Calculated properties

| Compound | Symmetry | System | Method | Remark | Mean atomic volume [Å3/atom] | experiment |
|---|---|---|---|---|---|---|
| Sn4SbAs2 | No. 1 | - | PET-OMat-S (machine-learned potential) | doubtful: it relaxed to a cell whose proportions differ from the given one's by over 8% | 31.8 | - |
| Ni6Fe5Mn | No. 65 | - | DFT (r2SCAN) | - | 11.3 | - |
| Ag2SrTe2 | No. 164 | - | MACE-MPA-0 (machine-learned potential) | - | 30.0 | - |
| Mg2GeO4 | No. 122 | - | DFT (r2SCAN) | - | 12.2 | Mg2GeO4 (Fd-3m): volume = 10.01 Å³/atom (diffraction) |
| VNbN2 | No. 25 | uniaxial strain ε = +0.5% along [010] | SevenNet-0 (machine-learned potential) | - | 10.2 | - |
| Sc3Ti5N8 | R-3m | - | DFT (PBEsol) | - | 9.9 | - |
| CrLiCs2H6 | No. 164 | opposite spins on successive (10-11) layers | DFT (PBEsol) | - | 16.3 | - |
| MnBa3Sb2O6 | No. 164 | pressure: 9 GPa | PET-OMat-S (machine-learned potential) | - | 16.5 | - |
| Hg3CdTe4 | No. 31 | under biaxial strain of -0.75% in the (001) plane | DFT (r2SCAN) | - | 35.2 | - |
| IrPd2NiSi4 | Pm | - | DFT (LDA) | - | 13.6 | - |
| Ca4As2ClI | No. 160 | R3m ordered phase, 20% dissimilar pairs | DFT (r2SCAN) | - | 29.6 | - |
| Co4Ni2MoNb | No. 65 | - | DFT (PBEsol) | - | 11.5 | - |
| InPd2Sr | No. 51 | under biaxial strain of -2% in the (001) plane | DFT (r2SCAN) | - | 22.3 | - |
| SnCdZn5O8 | No. 71 | - | DFT (r2SCAN) | - | 11.3 | - |
| BiAu3Se4 | No. 121 | - | PET-OMat-S (machine-learned potential) | - | 28.7 | - |
| Al6PtNi3Ru2 | No. 123 | - | DFT (PBEsol) | - | 12.7 | - |
| CoBaO2 | No. 67 | under biaxial strain of +0.75% in the (010) plane | DFT (PBEsol) | - | 14.3 | unstrained CoBaO2 (P3121): volume = 16.62 Å³/atom (diffraction) |
| Sn6GeSi5 | No. 156 | - | DFT (PBEsol) | - | 27.0 | - |
| PdFeN2 | No. 122 | - | DFT (r2SCAN) | - | 11.0 | - |
| C2H8N6NiS2 | P21/c | at 4 GPa | r2SCAN+rVV10 | - | 8.5 | C2H8N6NiS2 (P21/c) at ambient pressure: volume = 10.35 Å³/atom (293 K, diffraction) |
| Pt2VS6 | No. 148 | opposite spins on successive (10-10) layers | rVV10 | - | 19.0 | - |
| Ta2Si | No. 139 | - | LAK | - | 16.9 | - |
| V6NO | No. 148 | - | DFT (r2SCAN) | - | 11.3 | - |
| Sr2TcO4 | I4/mmm | - | DFT (LDA) | - | 13.1 | - |